Simulation summary

With PBE, we obtain for Si8C7N (P-4m2) (distant dopant pair) a calculated maximum gap around the Fermi energy of 0.927 eV and a calculated HOMO-LUMO energy gap ΔE_HL of 0.000 eV. With PET-OMat-S+D3(BJ) (machine-learned potential), we obtain for ordered SrAl0.5In1.5S4 (Pm) a shear modulus (VRH average) of 20.92 GPa, an E_Hill of 53.00 GPa, an ω_max(Γ) of the simulation cell of 448.5 cm^-1, a ΔH_mix relative to SrIn2S4 (Cccm) and SrAl2S4 (Cccm) of 8.699 meV per atom, a Poisson's ratio ν_H in the Hill approximation of 0.267 and a polycrystalline longitudinal elastic wave velocity v_l of 4.137 km s⁻¹. With PBEsol, we obtain for neutral v_{Ti} in orthorhombic TiBaO3 (-1.6% biaxial (001) strain, 30-atom supercell, elemental reference states) a formation energy E_f of 14.7 eV. With PBE, we obtain for the (010) surface of MoW2Nb (Imm2) (slab thickness = 4.5 Å) a γ_surf of 2.8 J m-2. With r2SCAN, we obtain for Mo2Zr (I4_1/amd) (-0.8% biaxial strain in the (001) plane) an electronic density of states near the Fermi level (within about 0.4 eV) of 0.574 states/eV per atom. With PBEsol, we obtain for the (001) surface of IrPtSi2 (P21/m) (18.1 Å film) a work function Φ of 4.8 eV. Calculations on a neutral Ru interstitial in RuNi2Si6 (Immm) (36-atom cell, from the pure elements) with PBEsol yield a formation energy E_f of -0.6 eV. Calculations on neutral v_{Al} (next to 3 As and 1 P) in ordered AlP0.5As0.5 (R3m) (supercell size: 28 atoms) with PBEsol (remark: doubtful: the moment doesn't fit the electron count, so bands are partly filled on this k-mesh) yield a total spin magnetic moment of the cell of 1.146 μ_B and a largest atomic spin magnetic moment of 0.208 μ_B. Calculations on ZrN (Immm) with PBE yield an electronic density of states near the Fermi level (within about 0.4 eV) of 0.337 states/eV per atom, an orientationally averaged unscreened plasma frequency of 8.690 eV and an orientationally averaged ρλ figure of merit of 6.726 10⁻¹⁶ Ω m². Measurements on ZrN (Fm-3m) find a plasma energy of 8.07 eV (at room temperature, by spectroscopic ellipsometry, on an epitaxial film). Calculations on ordered Mg3PSb0.5As0.5 (C2/m) with PBEsol (remark: doubtful: the cell and its end members may not have kept one structure) yield a ΔH_mix relative to Mg3PAs (Cmme) and Mg3PSb (Cmme) of 2.437 meV per atom. Calculations on RuWO4 (Cmmm) with PET-OMAD-S (machine-learned potential) (remark: without LO-TO splitting) yield an ω_max(Γ) of 754 cm^-1. Calculations on the (11-20) surface of wurtzite CdSe (P6_3mc) (slab thickness = 10.8 Å) with PBEsol yield a γ_surf of 0.3 J m-2.